First-principles data

Q: What does PBEsol give for tetragonal Nb4Ta3 (I4/mmm, no. 139) (biaxially strained by -1.6% in the (001) plane)?
A: The volume is 17.4 Å³ per atom.

Q: What does mBEEF give for orthorhombic CdIr9Mg2 (Imm2, no. 44)?
A: The volume is 14.1 Å³ per atom.

Task: estimate the SCAN result for tetragonal AlN2Sc (P-4m2, no. 115) (at 1.5 GPa).
Answer: volume 12.2 Å³ per atom

Q: What does HISS give for tetragonal BiHf2Nb (P4/mmm, no. 123)?
A: The volume is 21.3 Å³ per atom.

Task: estimate the PET-OMAD-S (machine-learned potential) result for rhombohedral CdSe4Zn3 (R3m, no. 160) (biaxially strained by -2.4% in the (11-20) plane).
Answer: volume 23.1 Å³ per atom

Q: What does r²SCANh give for rhombohedral F6FrOs (R-3m, no. 166)?
A: The volume is 19.6 Å³ per atom.

Q: What does PBEsol give for monoclinic GeO4Si (Cc, no. 9)?
A: The volume is 15.6 Å³ per atom.

Q: What does LDA give for Sn3GeS2Se6 (P3m1) (-1.6% biaxial strain in the (0001) plane)?
A: The volume is 22.8 Å³ per atom.

Task: estimate the HSE06 result for FeGe2 (I4/mcm) (remark: doubtful).
Answer: volume 15.0 Å³ per atom

Task: estimate the r²SCAN result for cubic Co4RhTi (F-43m, no. 216) (remark: doubtful).
Answer: volume 12.2 Å³ per atom

Q: What does MS-B86bl give for tetragonal Mo3TaTi2 (P4/mmm, no. 123)?
A: The volume is 16.0 Å³ per atom.

Task: estimate the LDA result for Cd3SSeTe (P3m1).
Answer: volume 27.6 Å³ per atom

Q: What does HSE06 give for triclinic AgGeHgNaSSe3 (P1, no. 1) (biaxially strained by -2% in the (010) plane)?
A: The volume is 26.4 Å³ per atom.

Q: What does PET-MAD-S 1.6 (machine-learned potential) give for cubic Li3NbTe4 (P-43m, no. 215)?
A: The volume is 36.4 Å³ per atom.

Task: estimate the BEEF-vdW result for orthorhombic CoCuTi (Cmcm, no. 63).
Answer: volume 12.9 Å³ per atom

Task: estimate the r²SCAN result for CeIrPt (Imma).
Answer: volume 18.5 Å³ per atom

Task: estimate the PBEsol result for rhombohedral IrTa3Zr2 (R-3m, no. 166).
Answer: volume 18.9 Å³ per atom

Q: What does MS-B86bl give for tetragonal AsGa4NSb2 (I-42m, no. 121)?
A: The volume is 22.4 Å³ per atom.

Q: What does PBEsol give for cubic CaGaInLa (F-43m, no. 216)?
A: The volume is 26.8 Å³ per atom.

Q: What does vdW-DF-C09 give for trigonal Cd2HgSe6Zn3 (P3m1, no. 156)?
A: The volume is 25.3 Å³ per atom.

Task: estimate the PBEsol result for rhombohedral Mg3S3SeZn (R3m, no. 160).
Answer: volume 22.5 Å³ per atom

Task: estimate the MACE-MPA-0 (machine-learned potential) result for Nb2Al (I4/mmm).
Answer: volume 17.4 Å³ per atom

Q: What does PBEsol give for B1 CdO?
A: The volume is 13.0 Å³ per atom.
When it is measured, the volume is 12.95 Å³/atom (diffraction).

Task: estimate the r²SCAN result for tetragonal AsBiCa2Cs2 (P4mm, no. 99).
Answer: volume 41.4 Å³ per atom